crystal, space group, case, experimental value, method, remark, calculated band gap [eV]
AlGa2As3, "P3m1, #156", -, -, GW (G₀W₀@PBE), -, 1.27
PdN6H12O4, "C2/m, #12", (001)-plane biaxial strain: +3.6%, -, rev-vdW-DF2, -, 0.00
VTaO4, "I41md, #109", -, -, DFT-PBEsol, -, 0.00
cubic perovskite cesium tin fluoride, -, -, -, HSE06@PBE, -, 2.20
γ-cuprous bromide, -, (111)-plane biaxial strain: +1%, "unstrained CuBr (γ, F-43m): band gap 2.91 eV (298 K, direct)", DFT-PBEsol, -, 0.39
Al (aluminum), -, (001)-plane biaxial strain: +2%, "unstrained Al (Fm-3m): band gap 0 eV (a metal, no gap)", WC, -, 0.00
GaIn3O6, Cm, -, -, LAK, -, 1.70
W2STe3, "P-3m1, #164", -, -, DFT-r2SCAN, doubtful: the gap is so narrow that the bands may be crossed or inverted, 0.05
GaYN2, P3m1, -, -, GW (G₀W₀@PBE), -, 1.70
Ba2ZrTiO6, P4/mmm, -, "Ba2ZrTiO6 (alloy, Pm-3m): band gap 3.3 eV (diffuse reflectance)", GW (G₀W₀@PBE), -, 3.61
BiGaSeTe2, "R3m, #160", -, -, optB88-vdW, doubtful: so small a gap may close between the k-points, 0.09
SrCaAsI, "Pmm2, #25", -, -, GW (G₀W₀@PBE), -, 1.66
NaBaZrBiO6, "P42/mmc, #131", -, -, HSE06@PBE, -, 2.75
Zr5VC4, "P-3m1, #164", lattice parameters set to Ti5VC4 values, -, LAK, -, 0.00
TaBGe2, "R3m, #160", lattice parameters set to VBGe2 values, -, revTPSS, -, 0.00
Zn6SeTe5, "P3m1, #156", -, -, PBE0@PBE, -, 2.27
CuS (copper monosulfide), "Fm-3m, #225", -, -, AM05, -, 0.00
Ti2TaCu3, "P3m1, #156", external pressure of 10 GPa, -, DFT-PBE, -, 0.00
HgTe, F-43m, -, "band gap 0 eV (a semimetal, at an unstated temperature)", PBE+D3(BJ), -, 0.00
Al3Sb2As, "P3m1, #156", -, -, DFT-PBE, -, 0.39
TiTaCo6, "P4/mmm, #123", "+4.5% biaxial strain parallel to (100), zero out-of-plane strain", -, DFT-PBE, -, 0.00
ZnSiN2 (zinc silicon nitride), "R-3m, #166", (0001)-plane biaxial strain: -3%, -, DFT-PBE, -, 2.53
BaCaO2, "P-6m2, #187", -, -, HSE06@PBE, -, 4.22
InAlPSb, "R3m, #160", lattice parameters set to InAlAsSb values, -, revPBE+D3(BJ), -, 0.00
GaTe (gallium(II) telluride), -, sheet, -, HSE06@PBE, -, 2.01
Ti2SiTe6, "C2/m, #12", (001)-plane biaxial strain: -2%, -, PBE+D3(BJ), -, 0.00
Ga3AlO6, Cm, +2.25% shear strain between [100] and [010], "Al0.5Ga1.5O3 (alloy, monoclinic beta, C2/m): band gap 5.15 eV (film, XPS energy loss onset)", DFT-PBEsol, -, 2.63
ZnTe, F-43m, -, band gap 2.25 eV (zinc blende), HSE06@PBE, -, 2.08
Sr2AlNbO6 (strontium aluminum niobate), "P4/mmm, #123", under uniaxial strain of -0.75% in the [100] direction, -, HSE06@PBE, -, 2.49
ScTaO4 (scandium tantalate), "P-4m2, #115", external pressure of 6 GPa, -, mBJ, -, 4.09
W3MoS8, "P-6m2, #187", -, "Mo0.25W0.75S2 (alloy, P63/mmc): optical gap 1.9 eV (1 layer, reflectance contrast at room temperature)", GW (G₀W₀@PBEsol), -, 1.34
In2GaAl3Sb6, "Cm, #8", -, -, PBE0@PBE, -, 1.29